First-principles data

PET-MAD-S 1.6 (machine-learned potential) predicts that PdAs2O6 (palladium(II) metaarsenate) (space group P-31m) (-1% biaxial strain in the (10-10) plane) has an energy relative to the unstrained structure of 1.465 meV atom⁻¹ and a mean in-plane stress (negative in compression) of -2.269 GPa. DFT (PBEsol) gives Cd2Be3O5 (space group I-4m2) an average volume per atom of 9.9 Å³/atom. HSE06 hybrid DFT predicts that ZrPd6Ga (space group Cmmm) (Cmmm order) (remark: doubtful: it includes the strain energy of another functional's geometry) has a formation energy of -0.83 eV/atom. r2SCAN meta-GGA gives Nb2Fe3Mo (space group R-3m) an average volume per atom of 13.6 Å³/atom. DFT (PBEsol) predicts that Ni7PtSn8 (space group P-3m1) has a formation energy of -0.34 eV/atom. LAK predicts that Al2SnTe (space group I-42d) (on the lattice of Al2SnSe) has a CBM effective mass of 0.31 m_0. r2SCAN+D3(BJ) gives AlInTe3 (space group R3m) a directional harmonic mean hole mass ⟨1/mh*⟩⁻¹ of 0.474 m_0. rev-vdW-DF2 gives HfTiSe2Te2 (space group P3m1) (at 1.5 GPa) an average volume per atom of 24.8 Å³/atom. DFT (PBEsol) gives AuCuIn2Bi4 (space group P3m1) (+0.5% biaxial strain in the (0001) plane) an average volume per atom of 26.9 Å³/atom. MS2 gives HfTi3Co2Au2 (space group Cm) a DOS near EF (about ±0.4 eV) of 0.787 states/eV per atom. HSE06+BSE gives Sr2YTaO6 (space group P21/c) (at 8 GPa) an Eb^exc of the direct-exciton ground state of 0.735 eV, an energy of the first bright exciton of 5.075 eV and an index of refraction at 589 nm (excitons included) of 2.114. DFT (PBEsol) gives Ga6AlBN4As4 (space group P1) (+1.5% biaxial strain in the (001) plane) an energy relative to the unstrained structure of 4.337 meV atom⁻¹ and a mean in-plane stress (negative in compression) of 2.892 GPa. r2SCAN+D3(BJ) gives K6GaBAs4 (space group C2) a CBM effective mass of 0.37 m_0. r2SCAN meta-GGA predicts that FrK2AgAu2As2 (space group C2/m) has a mean As-site bond distance (CN = 3) of 2.525 Å. r2SCAN meta-GGA gives benitoite-type BaSi4O9 an average volume per atom of 12.3 Å³/atom. r2SCAN meta-GGA predicts that Ag2HfSe3 (space group C2/m) has a formation energy of -0.79 eV/atom. MACE-MPA-0 (machine-learned potential) predicts that Co3Ni2Cu2 (space group C2/m) has a wavenumber of the lowest-lying optical phonon at the Brillouin zone centre (negative if imaginary) of 121.5 cm^-1. DFT (PBEsol) gives Ti4SnSiC2 (space group P-6m2) (+1% uniaxial strain along [11-20]) a DOS near EF (about ±0.2 eV) of 0.402 states/eV per atom, an energy relative to the unstrained structure of 0.967 meV atom⁻¹ and a uniaxial stress σ (positive in tension) of 2.433 GPa. SevenNet-0 (machine-learned potential) predicts that Sc4P3S (space group Cmmm) (+1.6% biaxial strain in the (100) plane) has an energy relative to the unstrained structure of 4.539 meV atom⁻¹ and a mean in-plane stress (negative in compression) of 2.393 GPa. rVV10 gives C6F15P (space group R-3) an average volume per atom of 12.4 Å³/atom. Experiment gives it a volume of 12.85 Å³/atom (100 K, diffraction). DFT-LDA predicts that CrMnCu6 (space group P4/mmm) (remark: not the ground state; doubtful: it includes the strain energy of another functional's geometry) has a formation energy of 0.32 eV/atom. SevenNet-l3i5 (machine-learned potential) gives Cu2Sb-type manganese aluminum germanide (space group P4/nmm) an average volume per atom of 14.9 Å³/atom. Experiment gives it a volume of 15.15 Å³/atom (diffraction). EV93 gives Gd2Sn2O7 (gadolinium stannate) (space group C2/m) a total magnetic moment per atom of 1.27 Bohr magnetons per atom. SevenNet-l3i5 (machine-learned potential) predicts that Fe5PtPd3Ni (space group P4mm) has a bulk modulus K of 132 GPa. DFT (PBEsol) predicts that LaAuZnBi2 (space group P3m1) has a formation energy of -0.42 eV/atom. HSE06 hybrid DFT predicts that Ti2NiF9 (space group P-3m1) has a theoretical energy band gap of 0.00 eV. r2SCAN meta-GGA predicts that Y2Ru3RhB4C2 (space group C222) has a density of 7.296 g/cc, a mean distance to the closest neighbouring atom of 1.920 Å, an a of 5.204 Å, a lattice constant b of 10.93 Å, a cell length c of 5.212 Å and a mean Ru-site bond distance (CN = 4) of 2.223 Å. LAK predicts that Ni2Se3 (space group R-3) (-0.5% biaxial strain in the (0001) plane) has a DOS near EF (about ±0.2 eV) of 0.577 states/eV per atom. r2SCAN+rVV10 gives Al3Te2Se2 (space group C2/m) a DOS near EF (about ±0.2 eV) of 0.214 states/eV per atom. SevenNet-0 (machine-learned potential) gives Y4CoCuS2 (space group Amm2) an average volume per atom of 21.2 Å³/atom. vdW-DF-C09 predicts that BaPbHgO2I2 (space group Cm) has an average volume per atom of 26.6 Å³/atom. N12 gives lonsdaleite germanium (+3% shear strain between [0001] and [1-100]) an energy relative to the unstrained structure of 2.440 meV atom⁻¹ and a shear component of the stress tensor of 1.162 GPa.